Calculated properties

Cd₆Se₅Te (Pm), P replacing Se (site 3 of 5), 1 of 10 replaced
functional: GGA-PBEsol
remark: doubtful
total magnetic moment per cell: 0.336 μB
largest local spin magnetic moment μ_spin: 0.066 μB

V₂NbTa₂C₅ (R3̄m), N replacing C (next to 3 Nb and 3 V), 1 of 20 replaced
functional: r²SCAN
cell parameter a: 3.093 Å
unit cell dimension c: 37.32 Å
⟨d⟩ from the doped site to its 6 NNs: 2.241 Å
change in average atomic volume: -0.028 %

Ga6Al2P3As5 (Pm), neutral P vacancy (site 2 of 3), 32-atom cell, from the pure elements
functional: SCAN+rVV10
remark: doubtful: it includes the strain energy of another functional's geometry
energy of formation: 3.8 eV

Ti₂SbS (R3m), neutral Sb interstitial, 52-atom simulation cell, with respect to the elemental phases
functional: SevenNet-0 (machine-learned potential)
energy of formation: 3.1 eV

(112̄0)-oriented FeCo₅Pd₂ surface (P3m1), thickness t = 6.4 Å
functional: MACE-MPA-0 (machine-learned potential)
surface energy γ: 2.0 J/m²

CdPbAsP (Cc)
functional: GGA-PBEsol
VRH shear modulus G: 21.57 GPa
Young's modulus E in the Hill approximation: 56.92 GPa
Voigt-Reuss-Hill Poisson ratio ν_VRH: 0.319
polycrystalline longitudinal elastic wave velocity vl: 3.584 km s⁻¹
transverse acoustic velocity vT in polycrystalline form: 1.846 km s⁻¹
ΘD (elastic): 202.9 K

ZrSSe (P2/m), sheet, 1 layer
functional: vdW-DF
hole effective mass mh* harmonically averaged over directions: 0.194 m_e

(110)-oriented Cs₄CrTe₄ surface (I4̄2m), thickness t = 5.3 Å
functional: r²SCAN
electron affinity (EA): 3.0 eV

Bi₂Al₄O₉ (Pbam), As replacing O (site 3 of 4), 1 of 18 replaced
functional: GGA-PBEsol
total magnetic moment per cell: 1 μB
largest local spin magnetic moment μ_spin: 0.394 μB

(100)-oriented BaCaCdAsBi surface (Cmc2₁), thickness t = 9.1 Å
functional: GGA-PBEsol
surface energy γ: 0.7 J/m²

ZrSi₂ (C2/c), Cd replacing Zr, 1 of 10 replaced
functional: r²SCAN
average DOS within approximately ±0.4 eV of the Fermi level: 0.217 states/eV per atom

Be3ZnO4 (I-42m), Al substituting for Zn, 1 in 4
functional: HSE
theoretical largest spacing between adjacent energy levels near the Fermi level: 6.023 eV
theoretical E_LUMO − E_HOMO: 0.000 eV

In2GaAlTe4 (I-42m), (100) surface, 4.1 Å film
functional: r²SCAN
ionisation energy: 5.4 eV

SrBi2Al2O7 (R32), Ge substituting for Al, 1 in 8
functional: SevenNet-l3i5 (machine-learned potential)
substitution energy E_sub: 3.3 eV

(311)-oriented L12 TiCo₃ surface, thickness t = 5.3 Å
functional: GGA-PBEsol
magnetic moment: 0.8 Bohr magnetons per atom

Nb₃S₄ (P6₃/m), Li replacing Nb, 1 of 12 replaced
functional: LDA
remark: doubtful: it includes the strain energy of another functional's geometry
substitution energy E_sub: 0.6 eV

Ca₅Bi₃ (P6₃/mcm)
functional: r²SCAN
cell parameter a: 9.211 Å
unit cell dimension c: 7.105 Å

Zr3Ga3Al (C2/m), (100) surface, 9.7 Å film
functional: MS-B86bl
remark: doubtful: it includes the strain energy of another functional's geometry
surface energy γ: 1.6 J/m²

Cd₅HgSe₅Te (Cm), Ag replacing Cd (site 5 of 5), 1 of 15 replaced
functional: r²SCAN
cell parameter a: 16.24 Å
unit cell dimension b: 4.387 Å
unit cell dimension c: 10.43 Å
⟨d⟩ from the doped site to its 4 NNs: 2.647 Å
change in average atomic volume: -0.581 %

TiNb₆Ga (Amm2), Hf replacing Ti, 1 of 4 replaced
functional: HISS
average DOS within approximately ±0.4 eV of the Fermi level: 0.794 states/eV per atom

AlB₃P₃As (Pm), neutral missing As atom, 32-atom simulation cell, with respect to the elemental phases
functional: r²SCAN
energy of formation: 2.8 eV

NaYSSe (R3m)
functional: r2SCAN+D3(BJ)-ATM
atomic volume: 24 Å^3/atom

SrY2S3 (P-3m1)
functional: HSE12s
average DOS within approximately ±0.4 eV of the Fermi level: 0.270 states/eV per atom

(100)-oriented Ga₄AlN₃P₂ surface (C2), thickness t = 7.7 Å
functional: HISS
remark: doubtful: the cells may differ in a second way, such as a distortion that only some of them made, so their differences needn't come from the stated change
ionisation energy: 6.3 eV

NiHfAs₂, film, in (001) orientation,, thickness ≈ 13 Å, indices referred to the ordered cell, P substituted for the outermost As
functional: SCAN+rVV10
average DOS within approximately ±0.2 eV of the Fermi level: 0.437 states/eV per atom

BaZn2Al5 (Immm)
functional: HSE
average DOS within approximately ±0.4 eV of the Fermi level: 0.233 states/eV per atom

Zr₂Hf₄SeS (Amm2)
functional: PET-OMat-S (machine-learned potential)
bulk modulus: 118 GPa

Ta₃Nb₄C₂N₅ (P3m1), Si replacing C (site 1 of 2), 25% Si substitution
functional: HSE
average DOS within approximately ±0.4 eV of the Fermi level: 0.278 states/eV per atom

1T-HfS₂
functional: LDA
theoretical largest spacing between adjacent energy levels near the Fermi level: 0.947 eV
theoretical E_LUMO − E_HOMO: 0.947 eV
experiment: band gap = 1.96 eV (1T octahedral layered)

RhAsP (P21/c), (001) surface, 11.0 Å film
functional: r2SCAN+rVV10
remark: doubtful: it includes the strain energy of another functional's geometry
surface energy γ: 1.5 J/m²

Hf₄Mn₂Ir₄NiPtAl₄ (I4̄2m)
functional: r²SCAN
atomic volume: 15 Å^3/atom

ZrCuSi (Pnma), Zn replacing Cu, 1 of 8 replaced
functional: GGA-PBEsol
average DOS within approximately ±0.4 eV of the Fermi level: 0.426 states/eV per atom